We ran r²SCAN on BeMgGe2P4 (#82) and found that its lowest ω_opt(Γ) (< 0 if imaginary) is 124.3 cm-1, its average ε_∞ is 9.218 and its orientationally averaged refractive index in the long-wavelength limit is 3.036.
When SnAg5 (#155) is calculated with GGA-PBEsol, the lowest ω_opt(Γ) (< 0 if imaginary) is 70.73 cm-1, the basal-plane resistivity due to electron-phonon scattering at 300 K is 9.259 μΩ cm, the c-axis ρ_e-ph at 300 K is 8.578 μΩ cm, the electron-phonon coupling constant λ is 0.303 and the electronic mean free path ℓ at 300 K is 15.43 nm.
We ran PBEsol+DMFT on Nb4Ta3Mo2 (P-3m1) and found that its largest long-lived d-shell local moment in the paramagnetic state is 0.116 Bohr magnetons, its largest instantaneous d-shell magnetic moment is 1.755 Bohr magnetons and its quasiparticle mass renormalization is 1.063.
When CdK2SiS4 (#121) is calculated with PET-OMAD-S (machine-learned potential), the ΔE_f is -1.00 eV atom⁻¹.
In the lab, GaCuO2 (R-3m) shows a volume of 11.32 Å³/atom (diffraction). When delafossite GaCuO2 (#166) is calculated with BEEF-vdW, the volume per atom is 11.6 Å³ per atom.
As measured, unstrained Pt (Fm-3m) has a band gap of 0 eV (a metal, no gap). We ran SCAN on Pt (uniaxially strained by +3% along [001]) and found that its theoretical E_g is 0.00 eV.
When NiBa (#194) is calculated with revTPSS (remark: doubtful), the average Fermi velocity is 2.313 10⁵ m/s.
We ran SCAN+rVV10 on ordered Zn0.5Hg0.5TiO3 (#146) (uniaxially strained by +2.4% along [0001]) and found that its energy difference ΔE with respect to the unstrained lattice is 3.063 meV/atom and its σ_uniaxial (tensile > 0) is 3.984 GPa.
When CsRbCdZnF6 (F-43m) is calculated with GAM, the theoretical E_g is 3.94 eV.
When hexagonal Mg3BN3 (ε_biax = -1% in the (0001) plane) is calculated with revM06, the theoretical minimum direct band gap is 4.426 eV.
We ran GGA-PBEsol on YPdZnGe2 (I-4m2) and found that its theoretical E_g is 0.00 eV.
When Hf6SeS5 (#189) is calculated with RPA@r2SCAN, the alloy formation enthalpy from the P63/mmc parent compounds HfSe and HfS is 14.59 meV/atom.